[r²SCAN+rVV10] Hg2GeTe4 (space group I-4, tetragonal), temperature: 300: highest principal lattice thermal conductivity (LTC) at 300 K from an r2SCAN phonon BTE calculation = 1.24 W/mK, isotropic average of the lattice thermal conductivity tensor at 300 K without isotopic disorder (phonon Boltzmann equation, r2SCAN meta-GGA) = 1.10 W/mK, fractional four-phonon contribution to the inverse lifetime of heat-carrying phonons at 300 K from Boltzmann transport theory at the r2SCAN level = 17.0 %, phonon mean free path at 50% cumulative lattice thermal conductivity at 300 K (BTE, r2SCAN) = 58.1 nm, κph,a (300 K, r2SCAN BTE) = 1.24 W/mK, lattice contribution to the thermal conductivity along b at 300 K (Boltzmann transport, r2SCAN meta-GGA) = 1.24 W/mK [lab value: thermal conductivity = 1 W/(m K) (polycrystal, 323 K, less the electrons' part)]
[r2SCAN meta-GGA] CrO2 (space group Pnma, orthorhombic): E_form = -2.1 eV atom⁻¹ [lab value: CrO2 (P42/mnm): formation enthalpy = -588.66 kJ/mol, or -2.0337 eV/atom (298 K)]
[r²SCAN+rVV10] Sc6WO12 (space group R-3, rhombohedral): elongation of the crystal's equilibrium form = 1, degree of flatness of the equilibrium particle shape = 1.21, percentage area of the main crystallographic form in the equilibrium habit = 49 %, average surface energy γ_avg of the Wulff particle = 1.31 J m⁻², formation energy E_f of 5 nm NPs = -3.493 eV atom⁻¹, Wulff shape sphericity Ψ = 0.88
[r2SCAN meta-GGA] CoNb8Mo3O32 (space group P1, triclinic): D_calc = 4.35 g/cc, formation energy ΔEcp relative to the most competing phases = 82 meV/atom, cohesive energy = 6.13 eV atom⁻¹
[OFR2] V4AlC3 MAX phase: mean atomic volume = 10 Å³/atom
[r²SCAN+rVV10] Cd5TeS4 (space group I-4), (211) surface: surface energy γ = 0.7 J m⁻²
[r²SCAN+rVV10] ordered Cd0.8Zn0.2Te (space group I-4, tetragonal): D_calc = 5.76 g/cc, formation energy ΔEcp relative to the most competing phases = 2 meV/atom, cohesive energy = 2.45 eV atom⁻¹
[r2SCAN meta-GGA] W (space group Im-3m, cubic): bulk elastic modulus = 322 GPa [lab value: bulk modulus = 311.2 GPa (295 K, adiabatic)]
[an estimate of Ce³⁺'s light (PBEsol ΔSCF and a learned potential's force constants)] Ba2HfO4 (space group I4/mmm, tetragonal): estimated Ce³⁺ Stokes shift = 0.34 eV, estimated FWHM of each of the two Ce³⁺ emission bands at 300 K = 239 meV
[r2SCAN meta-GGA] Y3Ge2(201) slab (space group P4/mbm, tetragonal): WF = 3.6 eV
[r2SCAN meta-GGA] MnCo4Ga3 (space group Pmmm, orthorhombic): D_calc = 8.83 g/cc, formation energy ΔEcp relative to the most competing phases = 8 meV/atom, cohesive energy = 4.04 eV atom⁻¹, electronic DOS g(EF) = 0.35 per eV per atom
[the RPA on formation and cohesion (on r²SCAN's orbitals)] Zr6N (space group P-31m) (remark: from hcp Zr): RPA energy of formation ΔEf = -0.54 eV atom⁻¹